First-principles data

With vdW-DF-cx, we obtain for lutetium pyrosilicate in P2_1/m a calculated band gap Eg of 5.09 eV. As measured, Lu2Si2O7 (C2/m) has an optical gap of 7.15 eV (10 K, exciton peak in synchrotron VUV luminescence excitation).